Simulation summary

## Cd5S3Se2 (R3m)
DFT (PBEsol) results
energy of formation: -0.6 eV/atom

## trigonal Pt2Al3 (P-3m1)
DFT (PBE) results
lattice constant a: 4.243 Å
lattice constant c: 5.244 Å
density: 9.569 g/cm³
mean distance to the nearest neighbour: 2.535 Å
shortest distance between two atoms: 2.518 Å
measured: a = 4.207, c = 5.173 Å (Ni2Al3 type, powder XRD with LaB6 standard); Pt2Al3 (phase not stated): density = 9.862 g/cm³ (phase stable below 1794 K, X-ray)

## rock-salt PbSe (Fm-3m)
DFT (PBE) results
calculated widest gap near the Fermi level: 0.380 eV
calculated gap between filled and empty levels: 0.380 eV
measured: band gap = 0.27 eV (cubic, 300 K)

## rhombohedral In2SeS (R3m)
HSE06@PBE results
calculated smallest direct gap: 1.109 eV

## rhombohedral Zn2SSe (R3m), Se_{S}^0 defect, supercell size: 28 atoms
HSE06@PBE results
calculated widest gap near the Fermi level: 2.382 eV
calculated gap between filled and empty levels: 2.382 eV

## Sb2SSeI2 (P21/m)
PBE+D3(BJ) results
calculated widest gap near the Fermi level: 1.370 eV
calculated gap between filled and empty levels: 1.370 eV

## orthorhombic PtSi (Pnma), (010) surface, 10.8 Å film
PET-MAD-S 1.6 (machine-learned potential) results
surface energy: 1.6 J/m2

## orthorhombic WVO4 (Cmmm)
DFT (r2SCAN) results
remark: not the ground state
density of states within about 0.2 eV of the Fermi level: 0.247 states/eV per atom
spin polarisation near the Fermi level: 68.51 %
largest spin moment on one atom: 1.350 μB

## (001) monoclinic TiVSi4 surface (P2/c), 11.5 Å thick
MS2 results
remark: doubtful: it includes the strain energy of another functional's geometry
surface energy: 2.1 J/m2

## (101) tetragonal ZnIn2 surface (I4/mcm), 4.2 Å thick
DFT (PBE) results
density of states within about 0.2 eV of the Fermi level: 0.557 states/eV per atom

## zinc-blende GaSb (F-43m)
PBE+D3(BJ) results
volume: 29 Å³/atom

## Al3BN4, sheet
DFT (r2SCAN) results
electron affinity: 2.1 eV

## Co2PtNi9 (P-3m1)
PET-OMat-S (machine-learned potential) results
energy of formation: 0.0 eV/atom

## orthorhombic Hf2Ta3C5 (Immm), V_{Hf}^0 defect, relative to the pure elements, supercell of 30 atoms
PET-MAD-S 1.6 (machine-learned potential) results
defect formation energy: 6.4 eV

## monoclinic MgZnCd8Se10 (Pm)
DFT-LDA results
hole mass (harmonic mean over directions): 0.183 m_e
energy of mixing from MgCd4Se5 and ZnCd4Se5 in the Cm structure: -1.632 meV/atom

## orthorhombic Ni2AlBi (Pmn2_1)
PET-OMat-S (machine-learned potential) results
volume: 16 Å³/atom

## orthorhombic InGa3P2Sb2 (Fmm2)
PET-MAD-S 1.6 (machine-learned potential) results
bulk modulus: 58 GPa

## RuPdGe2 (Pmn21), (010) surface, 5.8 Å film
PW91 results
remark: doubtful: it includes the strain energy of another functional's geometry
surface energy: 1.8 J/m2

## cubic CuMg (Pm-3m), Au_{Mg} defect, 1 out of 16
rSCAN results
density of states within about 0.4 eV of the Fermi level: 0.273 states/eV per atom

## cubic NiTe2 (Pa-3), Cr_{Ni} defect, 1 out of 8
DFT (r2SCAN) results
remark: doubtful: the moment doesn't fit the electron count, so bands are partly filled on this k-mesh
calculated gap between filled and empty levels: 0.000 eV

## (111) cubic PbF2 surface (Fm-3m), 3.4 Å thick
DFT (PBEsol) results
electron affinity: 3.2 eV

## monoclinic HfO2, Bi_{Hf} defect, 1 out of 8
r2SCAN+rVV10 results
calculated widest gap near the Fermi level: 3.416 eV
calculated gap between filled and empty levels: 0.271 eV
measured: undoped HfO2 (monoclinic, P21/c): band gap = 5.8 eV

## (001) monoclinic RuNiGe2 surface (P2_1), 4.7 Å thick
DFT (PBEsol) results
surface energy: 1.3 J/m2

## SnPtS2Se2 (Pm), P substituting for Se (next to 1 Pt and 2 Sn), 1 in 8
vdW-DF-cx results
remark: doubtful: it includes the strain energy of another functional's geometry
substitution energy: 1.2 eV

## tetragonal Ba2IrO4 (I4/mmm)
PET-OMAD-S (machine-learned potential) results
volume: 15 Å³/atom

## orthorhombic TiWAl4 (Fdd2)
DFT (PBEsol) results
volume: 18 Å³/atom

## spinel Co3O4, V_{Co}^0 defect (6-fold site), supercell size: 28 atoms
DFT (PBEsol) results
mean outward shift of the defect site's first shell of neighbours: 0.160 Å
largest shift of a host atom: 0.199 Å

## (10-10) trigonal Hf2CN surface (P-3m1), 11.0 Å thick
PET-MAD-S 1.6 (machine-learned potential) results
surface energy: 2.9 J/m2

## trigonal CoPtNi (P3m1)
EAM (force field) results
elastic constant C44: 53.77 GPa

## (001) fcc Ir surface (Fm-3m), 11.5 Å thick
optB86b-vdW results
remark: doubtful: it includes the strain energy of another functional's geometry
surface energy: 3.2 J/m2

## W3Ge2Si4 (C2/m), (100) surface, 11.8 Å film
DFT-LDA results
work function: 4.9 eV

## monoclinic CeHfO4 (C2/c), Ce_{Hf}^0 defect, relative to the pure elements, supercell of 24 atoms
MACE-MPA-0 (machine-learned potential) results
defect formation energy: 0.7 eV